Calculated properties

- In2Te3 [Imm2]: r²SCAN b lattice parameter 13.319 Å, lattice parameter c 6.351 Å
- alpha-lanthanum: BLYP a-axis length 3.859 Å, lattice parameter c 12.392 Å; vs observed: a = 3.75 Å (hexagonal)
- monoclinic CuHgSe2O6 [#14]: PBE0 m_spin(Cu) 0.76 μ_B
- cubic barium fluoride [#225]: LAK a-axis length 6.226 Å; vs observed: a = 6.2 Å (cF12)
- monoclinic sodium iridate (Na2IrO3) [#12]: r2SCAN+D3 ΔE_f -1.41 eV atom⁻¹
- WB4 [P63/mmc]: r2SCAN+rVV10 cohesive energy 6.97 eV atom⁻¹
- cubic lanthanum hexaboride (LaB6) [#221]: PBEsol, Reuss's bound at 300 K, on the crystal relaxed again in that bulk elastic modulus 173 GPa; vs observed: bulk modulus 173 GPa (CaB6 type)
- Be2SiO4 [R-3]: PBEsol bulk elastic modulus 182 GPa; vs observed: bulk modulus 212.8 GPa (phenacite, single crystal, 298 K, adiabatic)
- triclinic Nb2Tl4S11 [#2], on the r2SCAN+rVV10 structure: B3LYP computed E_g 2.28 eV
- defect chalcopyrite HgIn2Te4 [I-4]: LAK volume 38.7 Å³ per atom; vs observed: volume 33.81 Å³/atom (diffraction)
- orthorhombic Ho2Ba3P4S16 [#60]: B3LYP volume 27.0 Å³ per atom; vs observed: volume 24.58 Å³/atom (293 K, diffraction)
- cubic perovskite KMnF3 [Pm-3m]: PBE0 computed minimum vertical gap between the valence and conduction bands 5.96 eV
- rock-salt CaTe [Fm-3m]: BLYP ΔE_f -1.76 eV atom⁻¹; vs observed: formation enthalpy -263.6 kJ/mol, or -1.366 eV/atom (B1, 298.15 K)
- filled skutterudite Ru4PrP12: BLYP bulk elastic modulus 135 GPa; vs observed: bulk modulus 207 GPa (filled skutterudite)
- ferroelectric sodium nitrite: PBEsol, harmonic, on the crystal relaxed again in that ω_max(Γ) with LO-TO splitting 1365 cm⁻¹
- Pt2B [P63/mmc]: vdW-DF-cx volume 12.7 Å³ per atom